Computed values

RbScS2O8 in P-3, neutral O vacancy (4-fold site), 36-atom cell, from the pure elements by r²SCAN => ΔE$_f$ 2.63 eV
LiScPdSn in F$\bar{4}$3m, no. 216, (110) facet, 11.4 Å film by DFT-LDA (remark: doubtful: it includes the strain energy of another functional's geometry) => surface energy per unit area 1.52 J/m²
YSc$_2$Ni$_3$ in P4/mmm, no. 123, (110) facet, 9.0 Å film by GGA-PBEsol => calculated electronic band gap 0.00 eV
HfZr$_2$MoC$_4$ in P$\bar{1}$, no. 2, Ge substitutional on C (next to 2 Hf, 1 Mo and 3 Zr), 1 in 16 by r²SCAN => cell length a 3.291 angstrom, unit-cell parameter b 5.698 angstrom, cell length c 5.686 angstrom, doped-site bond distance d$_{avg}$, averaged over the 6 nearest neighbours 2.507 angstrom, ΔV/V (per-atom volumes) 3.810 %
Mg$_2$Sc$_2$Ir$_4$B in I4/mmm, no. 139, (101) facet, 18.7 Å film by DFT-LDA (remark: doubtful: it includes the strain energy of another functional's geometry) => surface energy per unit area 1.75 J/m²
AgCu$_3$Al$_2$ in P3m1, no. 156, neutral vacancy on the Ag sublattice, 54-atom cell, from the pure elements by GGA-PBEsol => ΔE$_f$ 0.69 eV
silver hexafluoroantimonate in Fm$\bar{3}$m, no. 225 by GGA-PBEsol => cell volume per atom 19.8 A^3/atom [measured: AgSbF6 (Ia-3): volume 14.93 Å³/atom (diffraction)]
TiWO$_5$ in Pmm2, no. 25 by TM (remark: doubtful: it includes the strain energy of another functional's geometry) => enthalpy of formation -2.39 eV/atom
SrScSn in P4/nmm, (100) surface, 4.8 Å film by HSE => WF 2.72 eV
Zn$_2$WO$_4$ in C2/c, no. 15, (001) facet, 10.8 Å film by HSE (remark: doubtful: this method may have relaxed the cell to another structure than the given one) => E$_{vac}$ − E$_{CBM}$ 2.50 eV
Na2Mn3Cl8 in R-3m by LDA+U => largest atomic spin magnetic moment 4.573 Bohr magnetons
ScRhAu2 in I4/mmm, (100) surface, 9.7 Å film by r²SCAN+SOC => WF 4.43 eV
ordered Ge$_{0.6875}$Si$_{0.3125}$ in Cm, no. 8, P substitutional on Ge (site 8 of 11), 1 in 33 by HSE (remark: doubtful: it includes the strain energy of another functional's geometry) => ΔE$_{sub}$ 0.75 eV
Sr$_4$Po$_3$S in Pm$\bar{3}$m, no. 221 by r²SCAN (remark: doubtful: the cell and its end members may not have kept one structure) => SrPo–SrS mixing energy (Fm$\bar{3}$m endmembers as reference) 101.9 meV per atom
ScTi$_2$PtN in I4/mcm, no. 140, neutral vacancy on the Sc sublattice, 30-atom cell, from the pure elements by GGA-PBEsol => ΔE$_f$ 4.09 eV
K$_2$SCl$_6$ in C2/m, no. 12, (110) facet, 11.1 Å film by LDA (VWN) (remark: doubtful: it includes the strain energy of another functional's geometry) => surface energy per unit area 0.13 J/m²
potassium manganese chloride in P4/mbm, no. 127, (100) facet, 3.4 Å film by PET-OMat-S (machine-learned potential) (remark: not the ground state) => surface energy per unit area 0.17 J/m²
Nb4B2SnAs in P-6m2, (11-20) surface, 5.0 Å film by SOGGA (remark: doubtful: it includes the strain energy of another functional's geometry) => surface energy per unit area 2.80 J/m²
In3AsS3 in Cm, (010) surface, 6.1 Å film by HSE03 => calculated electronic band gap 1.71 eV
Co$_7$Ge$_4$ in P$\bar{6}$m2, no. 187 by r²SCAN => density of states within about 0.4 eV of the Fermi energy 0.827 states/eV per atom, spin polarization ratio near the Fermi energy -44.13 %, largest atomic spin magnetic moment 1.837 Bohr magnetons
ordered ZnS$_{0.4}$Te$_{0.6}$ in I$\bar{4}$m2, no. 119, (100) facet, 8.2 Å film by r²SCAN => E$_{vac}$ − E$_{CBM}$ 3.43 eV
Mg$_3$Zn$_8$Sn in P3m1, no. 156, neutral interstitial H atom, 36-atom cell, from the pure elements by vdW-DF2 (remark: doubtful: it includes the strain energy of another functional's geometry) => ΔE$_f$ 0.94 eV
D022 titanium trialuminide, Cu substitutional on Al (site 1 of 2), 1 in 27 by PET-OMat-S (machine-learned potential) => ΔE$_{sub}$ 0.87 eV
NbRh in P4/mmm, no. 123, Mn substitutional on Rh, 1 in 16 by HSE => density of states within about 0.4 eV of the Fermi energy 0.633 states/eV per atom, spin polarization ratio near the Fermi energy -0.84 %, largest atomic spin magnetic moment 4.249 Bohr magnetons